Ag$_2$HgBr$_2$I$_2$ (P1)
functional: HSE03+SOC
cell volume per atom: 37 Å3/atom

MoCo$_5$ (Cmmm), lattice fixed to that of MoPd$_5$
functional: MACE-MPA-0 (machine-learned potential)
remark: without LO-TO splitting
highest Γ-point phonon frequency: 111 1/cm

CsPSSe2 (Immm), +1.6% uniaxial strain along [100], other dimensions held
functional: r2SCAN
elastic strain energy: 0.664 meV/atom
uniaxial stress (tension positive): 0.363 GPa

SrTaO$_3$ (P4/mbm)
functional: r2SCAN
formation energy from the elements: -3.1 eV per atom

Na$_2$InGaSe$_4$ (I$\bar{4}$), 1 GPa
functional: r2SCAN-L
cell volume per atom: 28 Å3/atom

AgCuAl$_2$S$_4$ (I$\bar{4}$2m)
functional: PBEsol
remark: doubtful: two programs disagree under PBEsol
isotropic average of the lattice thermal conductivity tensor at 300 K: 3.566 W/mK
lattice thermal conductivity κ$_⊥$ (normal to c) at 300 K: 4.281 W/mK
κ$_L$ along the c axis at 300 K: 2.136 W/mK
average lattice thermal conductivity of the isotopically pure crystal at 300 K: 3.581 W/mK

Sc4Zr2Bi2ON (I4/mmm)
functional: rMS-RPBEl
calculated band gap: 0.0 eV

ScAlPAs (R3m), biaxial ε$_∥$ = -1%, (11$\bar{2}$0) plane
functional: B1WC
calculated minimum direct band gap: 2.300 eV

LuScSe$_2$ (P4/mmm)
functional: PBEsol
remark: without LO-TO splitting
highest Γ-point phonon frequency: 226 1/cm

MgNi2Sb (Fm-3m)
functional: HSE06
calculated band gap: 0.0 eV

alpha-TeO2 (P41212)
functional: r2SCAN
remark: without LO-TO splitting
highest Γ-point phonon frequency: 780 1/cm
experiment: highest zone-centre phonon 786 cm⁻¹ (at 85 K, by Raman scattering, on a single crystal)

Cu3Au-type Pt$_3$Cd
functional: r2SCAN
polarization-averaged intraband plasma energy: 6.381 eV
orientationally averaged ρλ figure of merit: 6.664 10⁻¹⁶ Ω m²

Al$_6$N$_2$P$_2$SbAs (P1)
functional: PBEsol
remark: doubtful: it relaxed to a cell whose proportions differ from the given one's by over 8%
incompressibility: 95 GPa

Sc$_3$Se$_2$S (Immm), uniaxially strained by +2% along [001], zero transverse strain
functional: HSE06
lowest optical phonon frequency at Γ (imaginary shown as negative): 96.73 1/cm

zinc cyanamide (I$\bar{4}$m2)
functional: HSE06
calculated minimum direct band gap: 4.892 eV

TiNb$_2$V (F$\bar{4}$3m)
functional: AM05
cell volume per atom: 16 Å3/atom